Formula & Space group & System & measured & Functional & Remark & Volume per atom [Å³/atom] \\
\hline
SnBi$_{4}$S$_{7}$ & P-3m1, no. 164 & -2.4% [11-20] uniaxial strain & - & r²SCAN+rVV10 & - & 26 \\
TiRhAg2 & I4/mmm & - & - & HSE06 & - & 16 \\
Ba$_{2}$SrO$_{3}$ & Immm, no. 71 & - & - & rigid-ion Morse (force field) & - & 20 \\
LuSc$_{3}$N$_{4}$ & P-6m2, no. 187 & - & - & MS2 & - & 14 \\
Zn$_{5}$SSe$_{4}$ & I-4, no. 82 & - & - & r2SCAN & - & 22 \\
AgY$_{2}$AsTe$_{2}$ & I-4m2, no. 119 & - & - & HSE06 & - & 36 \\
NbRu$_{2}$Al & Fm-3m, no. 225 & under biaxial strain of +1% in the (001) plane & unstrained NbRu2Al (Fm-3m): volume = 14.43 Å³/atom (diffraction) & PET-OMat-S (machine-learned potential) & - & 15 \\
Mn$_{6}$GaSn$_{2}$Si$_{3}$ & Cmmm, no. 65 & at a pressure of 16 GPa & - & HSE06 & doubtful: the cell isn't fully relaxed & 12 \\
Mg3ZnSi2O8 & Cm & +2% uniaxial strain along [001] & - & r2SCAN & - & 9 \\
Ta3Mo & Immm & - & - & PBEsol & - & 17 \\
Ag$_{5}$Pd & R32, no. 155 & - & - & r²SCAN+D3(BJ) & - & 16 \\
Tl2PbI3Cl & Cm & - & - & HSE06 & - & 46 \\